Simulation summary

## GePb5C5Sn [Cm], +1% biaxial strain in the (001) plane
PBE+D3 results
volume: 21.0 Å³/atom

## CMoOW [P3m1, trigonal]
PET-OMAD-S (machine-learned potential) results
remark: without LO-TO splitting
maximum zone-center phonon frequency (no LO-TO splitting): 797 cm^-1

## NbSTe, freestanding sheet
PBEsol results
remark: doubtful
average DOS within approximately ±0.2 eV of the Fermi level: 1.128 states/eV per atom

## InGaScAlO6 [R3], +0.5% uniaxial strain along [0001]
PBEsol results
CBM effective mass: 0.35 m0

## CaF2-type NiSi2, -1% strain applied along the [001] axis
r2SCAN results
minimum optical phonon frequency ω_min at the Γ point (imaginary modes negative): 318.5 cm^-1

## GaAl5P6 [P3m1]
PBE results
mass density: 2.590 g/cc
mean nearest-neighbour distance: 2.383 Å
cell parameter a: 3.894 Å
c-axis lattice parameter: 19.06 Å
mean P-site bond distance (CN = 4): 2.384 Å

## GeSi11 [Pmm2, orthorhombic], +3% strain applied along the [010] axis
MACE-MPA-0 (machine-learned potential) results
volume: 21.0 Å³/atom

## PtS [P42/mmc], -3% biaxial strain in the (100) plane
PBEsol results
c-axis lattice parameter: 5.886 Å
mass density: 10.63 g/cc
mean nearest-neighbour distance: 2.270 Å
shortest Pt–neighbor distance in the first coordination shell: 2.263 Å
longest Pt–neighbour distance in the first coordination sphere: 2.292 Å
(100) out-of-plane strain: 2.995 %
lab value: unstrained PtS (P42/mmc): density = 10.25 g/cm³; unstrained PtS (cooperite, P42/mmc): a = 3.47, c = 6.12 Å

## AlBP2, freestanding sheet
PBE results
calculated band-gap energy: 1.72 eV

## C3NTa2W2 [Fmm2, orthorhombic], under biaxial strain of -4.5% in the (001) plane, other dimensions fixed
rSCAN results
average DOS within approximately ±0.2 eV of the Fermi level: 0.319 states/eV per atom

## Ge2MoNbSi2 [F222, orthorhombic], -0.75% strain applied along the [100] axis
PBE results
average DOS within approximately ±0.2 eV of the Fermi level: 0.470 states/eV per atom
E_strain: 0.810 meV per atom
uniaxial tensile stress (negative in compression): -2.208 GPa

## Mo2Se6W [P3m1, trigonal]
GFN1-xTB (tight binding) results
remark: doubtful: it relaxed to a cell whose proportions differ from the given one's by over 8%
volume: 19.5 Å³/atom

## AgCuSn8 [C222]
PBE results
average DOS within approximately ±0.2 eV of the Fermi level: 0.444 states/eV per atom

## Ba2NbO6Ti [P4/mmm, tetragonal], -2% strain applied along the [100] axis
SevenNet-0 (machine-learned potential) results
volume: 13.7 Å³/atom

## Sn4GeSi3 [Pm], -1% uniaxial strain along [010]
PET-OMAD-S (machine-learned potential) results
E_strain: 0.575 meV per atom
uniaxial tensile stress (negative in compression): -0.663 GPa

## HfMg4N8Si2Sn [P1, triclinic]
PBE results
volume: 12.4 Å³/atom

## LiBO2 [P21/c]
r2SCAN results
CBM effective mass: 0.63 m0

## Co2CdZnO4 [Cm]
PET-OMat-S (machine-learned potential) results
remark: not the ground state
GH: 28.51 GPa
Young's modulus (Voigt–Reuss–Hill average): 79.05 GPa
Poisson's ratio (Voigt–Reuss–Hill average): 0.387
polycrystalline longitudinal elastic wave velocity vl: 5.264 km/s
vt (polycrystal): 2.263 km/s
Debye temperature (elastic): 320.4 K

## LaO3Y [P-3m1, trigonal]
PBEsol results
minimum optical phonon frequency ω_min at the Γ point (imaginary modes negative): 71.49 cm^-1

## AuAg2Sb [P-6m2]
r2SCAN results
remark: doubtful
average vF: 10.07 10⁵ m/s

## HfO4Sn [P21/c, monoclinic]
PBE results
E_form: -2.57 eV per atom

## AuIn [Cmmm, orthorhombic], external pressure of 6 GPa
PW91 results
average DOS within approximately ±0.2 eV of the Fermi level: 0.258 states/eV per atom

## GaInLiPt [F-43m, cubic], using the LiPtAgGa cell parameters
PBE results
remark: without LO-TO splitting
maximum zone-center phonon frequency (no LO-TO splitting): 330 cm^-1

## Sn4GeSi7 [Pm]
PBE results
remark: doubtful: the gap is so narrow that the bands may be inverted
CBM effective mass: 0.32 m0

## GeZn2Zr [P4/mmm, tetragonal]
SevenNet-0 (machine-learned potential) results
GH: 30.87 GPa
Young's modulus (Voigt–Reuss–Hill average): 84.88 GPa
elastic tensor component C11: 170.0 GPa
elastic tensor component C12: 132.6 GPa
elastic tensor component C13: 87.10 GPa
elastic tensor component C33: 115.8 GPa

## ordered Pt2Ge0.75Si0.25 [Pmm2, orthorhombic]
r2SCAN results
calculated band-gap energy: 0.00 eV

## ordered ZnGa0.5Al1.5O4 [R-3m, rhombohedral]
PBEsol results
cell parameter a: 5.750 Å
c-axis lattice parameter: 14.24 Å
mass density: 5.000 g/cc
mean nearest-neighbour distance: 1.930 Å

## h-BN [P63/mmc, hexagonal]
SevenNet-l3i5 (machine-learned potential) results
remark: doubtful: it includes the strain energy of another functional's geometry
E_form: -1.30 eV per atom
lab value: formation enthalpy = -250 kJ/mol (298 K, NIST-JANAF thermochemical tables)

## GeHfSiW [Pmmm, orthorhombic]
PBEsol results
average DOS within approximately ±0.2 eV of the Fermi level: 0.554 states/eV per atom
average vF: 5.410 10⁵ m/s

## Hf2N6TiZr3 [Cm, monoclinic], ε_biax = +0.5% in the (001) plane
PBEsol results
volume: 11.4 Å³/atom

## CaO3Zr [R-3, rhombohedral]
r2SCAN results
remark: doubtful: it includes the strain energy of another functional's geometry
E_form: -3.62 eV per atom
lab value: CaO3Zr (Pnma): formation enthalpy = -1776 kJ/mol (powder, 298.15 K, hydrofluoric acid solution calorimetry)

## ordered Sn0.25Si1.25Ge0.5C [R3, rhombohedral]
r2SCAN results
volume: 14.3 Å³/atom